orthorhombic O4 Si1 Ti1 (space group Cmmm, no. 65) was studied in PW91, where its theoretical band gap equals 1.11 eV. Cd4ZnSe5 (space group I-4m2) was studied in HSE, where its theoretical band gap equals 1.62 eV. Ta3SbO10 (space group Pmm2) was studied in GGA-PBEsol, where its theoretical band gap equals 1.26 eV. tetragonal ZrSnO4 (zirconium tin oxide) (space group P-4m2, no. 115) was studied in DFT-LDA, where its theoretical band gap equals 1.75 eV. In the lab, GaN (P63mc) shows a band gap of 3.44 eV (direct). Within HSE06+D3(BJ)-ATM, wurtzite GaN (space group P6_3mc, no. 186) is found to have a theoretical band gap of 2.94 eV. orthorhombic Sc3AlN4 (scandium aluminum nitride) (space group Cmmm, no. 65) (+1.6% (001) biaxial strain, out-of-plane dimension fixed) was studied in GGA-PBEsol, where its theoretical band gap equals 0.22 eV. Within PBE0, cubic Tl3BiF6 (thallium bismuth fluoride) (space group Fm-3m, no. 225) is found to have a theoretical band gap of 3.45 eV. When unstrained MoN (P63mc) is measured, the band gap is 0 eV (a metal, no gap). Within MS2, δ-MoN (space group P6_3mc, no. 186) (under uniaxial strain of -1.5% in the [0001] direction) is found to have a theoretical band gap of 0.00 eV. Experiment gives LaLuO3 (Pnma) an optical gap of 5.6 eV (perovskite). perovskite LaLuO3 was studied in HSE06@PBE (remark: doubtful: the result may have an error that comes from the set-up or the analysis), where its theoretical band gap equals 7.52 eV. As measured, LiBr (Fm-3m) has a band gap of 7.6 eV (rock salt, mostly low-temperature values). B1 LiBr was studied in PBE+D3, where its theoretical band gap equals 5.09 eV. monoclinic In3AlN4 (indium aluminum nitride) (space group Pm, no. 6) ((001)-plane biaxial strain: -1.5%) was studied in HSE06@PBE, where its theoretical band gap equals 1.39 eV. Within GGA-PBEsol, triclinic La2FeCoO6 (lanthanum iron cobalt oxide) (space group P-1, no. 2) (under uniaxial strain of +1.5% in the [100] direction) (remark: doubtful: the gap is so narrow that the bands may be crossed or inverted) is found to have a theoretical band gap of 0.07 eV. Within rSCAN, tetragonal Br1 Cs1 F1 (space group I4/mmm, no. 139) is found to have a theoretical band gap of 2.96 eV. In the lab, CoSb3 (Im-3) shows a band gap of 0.04 eV (skutterudite, single crystal, Shubnikov-de Haas). Within revPBE, cubic CoSb3 (cobalt antimonide) (space group Im-3, no. 204) is found to have a theoretical band gap of 0.16 eV. monoclinic Ir2PtNiSi4 (iridium platinum nickel silicide) (space group Pm, no. 6) (-2.4% (100) biaxial strain, out-of-plane dimension fixed) was studied in BLYP, where its theoretical band gap equals 0.00 eV. When GaSb (sphalerite, F-43m) is measured, the band gap is 0.68 eV (298 K). cubic GaSb (gallium antimonide) (space group Pa-3, no. 205) was studied in rev-vdW-DF2, where its theoretical band gap equals 0.00 eV. Zn2SSe (space group P-4m2) (+0.8% biaxial strain in the (110) plane) was studied in HSE, where its theoretical band gap equals 2.58 eV. Experimentally, V2O3 (C2/c) has a band gap of 0.6 eV (at an unstated temperature). Within r²SCAN+rVV10, rhombohedral V2O3 (vanadium oxide) (space group R-3m, no. 166) is found to have a theoretical band gap of 0.00 eV. Within optB88-vdW, Rb3NbO8 (space group I-42m) (-0.5% biaxial strain in the (100) plane) is found to have a theoretical band gap of 2.86 eV. TaW3Mo3 (space group Cm) (+1% biaxial strain in the (001) plane, other dimensions held) was studied in GGA-PBE, where its theoretical band gap equals 0.00 eV. Within GGA-PBEsol, rhombohedral AgAuBr2 (silver gold bromide) (space group R-3m, no. 166) is found to have a theoretical band gap of 0.00 eV. Within HSE06@PBE, monoclinic YGaAlN3 (yttrium gallium aluminum nitride) (space group P2_1, no. 4) (under uniaxial strain of +0.8% in the [010] direction) is found to have a theoretical band gap of 3.84 eV. Measurements on ZrO2 (P42/nmc) find a band gap of 5.8 eV (tetragonal). t-ZrO2 was studied in optB88-vdW, where its theoretical band gap equals 3.92 eV. ScCl3 (space group R-3) (+4.5% biaxial strain in the (0001) plane) was studied in GW (G0W0@PBE), where its theoretical band gap equals 6.54 eV.